Calculated properties

rhombohedral C1 O1 S1 (R3m) by rev-vdW-DF2 → effective mass of electrons 1.55 m_0
monoclinic Fe1 I1 S2 (C2/m), +3% isotropic strain within the (001) plane by GAM → magnetization M 0.0 Bohr magnetons per atom
monoclinic C1 Ge1 Si2 (C2/m) by DFT-r2SCAN → unit cell dimension a 6.265 Å, b-axis lattice constant 4.821 Å, lattice constant c 5.181 Å, β (conventional cell) 123.6 °
rhombohedral Ba1 O8 Se2 Tl2 (R-3m) by DFT-PBEsol (remark: doubtful) → hole effective mass m<sub>h</sub>* harmonically averaged over directions 2.458 m_0
D019 V<sub>3</sub>Sn by vdW-DF3-opt2 → atomic volume 15 Å³/atom; vs experiment: volume = 15.99 Å³/atom (diffraction)
monoclinic Ge2 Hf1 O8 Si1 (C2/m), C2/m ordered phase, 33% dissimilar pairs by DFT-HSE06 → configurational energy relative to the ordered C2/m structure containing 67% unlike pairs 41.01 meV atom⁻¹
C7H5BrO2 (P21) by rVV10 (remark: doubtful) → hole effective mass m<sub>h</sub>* harmonically averaged over directions 2.350 m_0
C2H6Br5SeTa (Cmc21), +1.6% biaxial strain in the (100) plane by r2SCAN+D3(BJ) (remark: doubtful) → effective mass of electrons 4.04 m_0
monoclinic S3 Se3 V1 W2 (Cm), +3% isotropic strain within the (100) plane by rev-vdW-DF2 → atomic volume 20 Å³/atom
trigonal Co1 Pd2 Si4 Ti2 (P-3m1), -0.8% uniaxial strain parallel to [11-20] by DFT-r2SCAN → atomic volume 15 Å³/atom
monoclinic Mn1 Se4 Ti2 (C2/m), spin-parallel state by DFT-r2SCAN → calculated VBM–CBM gap 0.0 eV
monoclinic C<sub>6</sub>H<sub>8</sub>N<sub>2</sub>O<sub>2</sub> (P2<sub>1</sub>/c), pressure: 2 GPa by r2SCAN+rVV10 → atomic volume 8 Å³/atom; vs experiment: C6H8N2O2 (P21/c) at ambient pressure: volume = 8.64 Å³/atom (173 K, diffraction)
tetragonal Ba1 P4 Re4 Y1 (P4/mmm), pressure: 3 GPa by HSE12s → DOS near E<sub>F</sub> (about ±0.2 eV) 0.373 states/eV per atom, G<sub>Hill</sub> 42.45 GPa, Young's modulus (Voigt–Reuss–Hill average) 115.4 GPa, second-order elastic constant C<sub>11</sub> 319.9 GPa, second-order elastic constant C<sub>12</sub> 79.41 GPa, second-order elastic constant C<sub>13</sub> 82.67 GPa
rhombohedral N8 Sn3 Y5 (R-3m) by DFT-r2SCAN → ρ 6.485 g/cm^3, average distance from each atom to its closest neighbor 2.423 Å, unit cell dimension a 6.910 Å, lattice constant c 16.95 Å, average distance from the Sn site to its 6 nearest neighbors 2.485 Å
tetragonal Pt1 Rh1 W6 (P4/mmm) by DFT-PBEsol → atomic volume 15 Å³/atom
tetragonal Cd1 Cu2 Ge1 Te4 (I-4), -4.5% isotropic strain within the (001) plane by SevenNet-l3i5 (machine-learned potential) → ΔE vs. the undeformed cell 17.99 meV atom⁻¹, mean in-plane stress (negative in compression) -2.215 GPa
CsSrCaO6Cl (R3) by DFT-PBEsol → calculated VBM–CBM gap 1.5 eV
rhombohedral As4 B1 Ga4 Sb1 (R3m) by DFT (LDA) → DOS near E<sub>F</sub> (about ±0.2 eV) 0.049 states/eV per atom
Sr3MgFe2O9 (P-3m1), -4.5% biaxial strain in the (0001) plane by DFT-HSE06 → calculated VBM–CBM gap 1.4 eV
tetragonal Fe2 Mn1 Ni1 (P4/mmm), +1.6% biaxial (001) strain at constant perpendicular cell length by DFT-HSE06 → magnetization M 2.5 Bohr magnetons per atom
InSnBi (I4mm) by DFT-PBEsol → wavenumber of the lowest-lying optical phonon at the Brillouin zone centre (negative if imaginary) 42.43 cm^-1
NiOF3 (C2/m), -1.6% uniaxial strain along [010] by rVV10 → magnetization M 0.4 Bohr magnetons per atom
orthorhombic Co3 Fe1 Mn1 Ni3 (Cccm) by DFT-r2SCAN (remark: doubtful: it includes the strain energy of another functional's geometry) → relative energy vs. C2/m ordering 0.279 meV atom⁻¹
orthorhombic Al1 Ga4 In1 N6 (Cmmm) by HISS → atomic volume 10 Å³/atom
rhombohedral Cd1 Ga4 P4 S1 (R3m) by DFT-PBEsol → formation enthalpy -0.4 eV/atom
C15 ZrFe<sub>2</sub> (Fd-3m) by PET-OMat-S (machine-learned potential) → atomic volume 14 Å³/atom; vs experiment: volume = 14.83 Å³/atom (diffraction)
orthorhombic Ru1 Ta5 (Cmmm) by DFT-r2SCAN → DOS near E<sub>F</sub> (about ±0.2 eV) 0.741 states/eV per atom
tetragonal Cu1 P4 Pd3 Sr2 (P-4m2) by SOGGA11 (remark: doubtful: it includes the strain energy of another functional's geometry) → formation enthalpy -0.8 eV/atom
Cu2CdIn2Se5 (Cm), -1.6% biaxial strain in the (001) plane by DFT-HSE06 → calculated minimum direct band gap 0.619 eV, ΔE vs. the undeformed cell 2.847 meV atom⁻¹, mean in-plane stress (negative in compression) -1.124 GPa
triclinic Ag1 Cu3 Pb2 Te6 (P1), +3% uniaxial strain parallel to [001] by DFT-HSE06 → atomic volume 31 Å³/atom
ReMo2Se4Te2 (P3m1) by DFT (LDA) (remark: doubtful: it includes the strain energy of another functional's geometry) → formation enthalpy -0.3 eV/atom
rhombohedral Fe17 La2 (R-3m) by MACE-MPA-0 (machine-learned potential) (remark: without LO-TO splitting) → highest optical phonon frequency at Γ 235 cm^-1